Computed values

Experiment gives FeS2 (Pa-3) at ambient pressure a density of 5 g/cm³ (298 K). Experiment gives FeS2 (pyrite, Pa-3) at ambient pressure a = 5.418 Å. PBEsol predicts that pyrite FeS<sub>2</sub> (Pa-3, cubic) (at p = 20 GPa) has a unit cell dimension a of 5.173 Å, a calculated density of 5.756 g/cm3, a mean nearest-neighbour (NN) spacing of 2.133 Å, a shortest Fe–neighbor distance in the first coordination shell of 2.156 Å, a maximum first-shell bond length around iron of 2.156 Å and a volume strain ε<sub>V</sub> of -8.485 %.
PET-OMAD-S (machine-learned potential) gives tetragonal InBN<sub>2</sub> (P-4m2, tetragonal) an elastic stiffness constant C<sub>44</sub> of 129.8 GPa, a polycrystalline Poisson's ratio ν (Hill average) of 0.266, a longitudinal sound velocity v<sub>l</sub> (polycrystalline) of 7.604 km s⁻¹, a S-wave velocity of the polycrystalline material of 4.297 km s⁻¹ and a θ<sub>D</sub> from elastic constants of 662.0 K.
In the lab, MgGeN2 (Pna21) shows a band gap of 4.28 eV (film, optical transmittance). HSE06 predicts that trigonal MgGeN<sub>2</sub> (P3m1, trigonal) ((0001) plane strained biaxially by -1.5%) has a calculated lowest direct bandgap of 1.604 eV.
In the lab, unstrained InP (F-43m) shows an electron mobility of 5400 cm²/(V s) (300 K, handbook's upper value for pure samples). In the lab, unstrained InP (cubic, F-43m) shows a hole mobility of 150 cm²/(V s) (300 K). PBEsol on HSE06 bands+SOC gives zinc-blende InP ((111) plane strained biaxially by +1.5%) an electron mobility (directional average, 300 K) of 3914 cm²/Vs, an average electron mobility in the strained plane at room temperature of 3955 cm²/Vs, a μ<sub>e</sub>,⊥(300 K) along the strain-plane normal of 3832 cm²/Vs, a hole mobility μ<sub>h</sub> at room temperature (averaged over directions) of 292.8 cm²/Vs, a ⟨μ<sub>h</sub>⟩ in the strained plane (300 K) of 116.3 cm²/Vs and a μ<sub>p</sub> normal to the strained plane at room temperature of 645.6 cm²/Vs.
Experimentally, HfMo2 (Fd-3m) has a volume of 17.90 Å³/atom (diffraction). RPBE predicts that cubic Laves phase HfMo<sub>2</sub> has a volume of 18.5 Å3/atom.
PET-MAD-S 1.6 (machine-learned potential) predicts that tetragonal TiNbTaAl<sub>5</sub> intermetallic (P4/mmm, tetragonal) has a bulk modulus of 121 GPa.
GW (G₀W₀@PBE) gives trigonal strontium magnesium antimonide (SrMg<sub>2</sub>Sb<sub>2</sub>) (P-3m1, trigonal) (constrained to the SrMg<sub>2</sub>Bi<sub>2</sub> lattice) a calculated lowest direct bandgap of 2.028 eV.
PBEsol gives tetragonal TiW<sub>2</sub> intermetallic (I4/mmm, tetragonal) a bulk modulus of 229 GPa.
As measured, SnSe (Fm-3m) has a volume of 27.27 Å³/atom (diffraction). PBE predicts that NaCl-type SnSe has a volume of 27.6 Å3/atom.
PBEsol gives trigonal InAuPdSn intermetallic (P3m1, trigonal) a volume of 20.8 Å3/atom.
r2SCAN gives TiCuAl (F-43m) a G<sub>VRH</sub> of 62.59 GPa, a Hill Young's modulus E<sub>H</sub> of 159.8 GPa, an elastic stiffness constant C<sub>11</sub> of 198.7 GPa, an elastic stiffness constant C<sub>12</sub> of 79.40 GPa, an elastic stiffness constant C<sub>44</sub> of 64.62 GPa and a polycrystalline Poisson's ratio ν (Hill average) of 0.277.
PBEsol gives TaNbSi (P3m1) a density of states within about 0.2 eV of the Fermi energy of 0.485 states/eV per atom, a mean carrier speed at the Fermi energy of 5.333 10⁵ m/s, a G<sub>VRH</sub> of 39.22 GPa, a Hill Young's modulus E<sub>H</sub> of 109.3 GPa, an elastic stiffness constant C<sub>11</sub> of 218.6 GPa and an elastic stiffness constant C<sub>12</sub> of 123.2 GPa.